First-principles data

When As2 In4 N1 Sb1 (I-4) is calculated with HSE06, the average volume per atom is 25.9 Å³/atom.
We ran r2SCAN on Au4CuGa (Cmmm) and found that its average volume per atom is 16.1 Å³/atom.
When chalcostibite CuSbS<sub>2</sub> (under 8 GPa pressure) is calculated with PET-OMat-S (machine-learned potential), the average volume per atom is 18.9 Å³/atom. In experiments on CuSbS2 (Pnma) at ambient pressure, the volume is 20.69 Å³/atom (diffraction).
When Ge1 Si5 Sn2 (P3m1) (under biaxial strain of -1.6% in the (0001) plane) is calculated with HISS+SOC, the average volume per atom is 22.8 Å³/atom.
We ran HSE06 on SrRuFeGe2 (F222) and found that its average volume per atom is 18.7 Å³/atom.
When Cs2TeCl4I2 (I4/mmm) is calculated with LDA, the average volume per atom is 33.2 Å³/atom.
When Mn3 S2 Te2 Zn1 (R3m) is calculated with PBEsol (remark: not the ground state), the average volume per atom is 24.6 Å³/atom.
When Ge1 Ru3 Si1 Zn1 (I4/mmm) is calculated with PBEsol, the average volume per atom is 13.0 Å³/atom.
When P1 Rb1 Zn1 (P4/nmm) is calculated with optPBE-vdW, the average volume per atom is 24.9 Å³/atom.
When Cd1 Cl6 P1 Tl1 (P312) is calculated with r2SCAN, the average volume per atom is 29.3 Å³/atom.
When Al3 Co1 Ni2 (P-3m1) is calculated with SevenNet-l3i5 (machine-learned potential), the average volume per atom is 11.9 Å³/atom.
We ran PBEsol on Al2 F6 Mo1 Na1 (Fm-3m) and found that its average volume per atom is 15.1 Å³/atom.
When C1 La1 Mo2 Si2 (P4/mmm) (+1.6% axial strain in the [110] direction) is calculated with vdW-DF3-opt2, the average volume per atom is 16.4 Å³/atom.
When P1 S1 (C2/c) (under 4 GPa pressure) is calculated with PET-MAD-S 1.6+D3(BJ) (machine-learned potential), the average volume per atom is 19.4 Å³/atom. In the lab, P1 S1 (C2/c) at ambient pressure shows a volume of 23.57 Å³/atom (diffraction).
We ran HSE06 on Ag1 In1 Ti1 Zn1 (Cmm2) and found that its average volume per atom is 17.5 Å³/atom.
When Ni5 Re1 (P-62m) is calculated with r2SCAN, the average volume per atom is 11.1 Å³/atom.